Crystal & Symmetry & Theory & Atomic volume [Å³/atom] & expt. \\
\hline
hexagonal Ir$_3$ScB & P$\bar{6}$m2, hexagonal & DFT-r2SCAN & 14 & Ir3ScB (Pm-3m): volume 12.79 Å³/atom (diffraction) \\
AgMnVO5 & Pbam & r2SCAN+U & 11 & - \\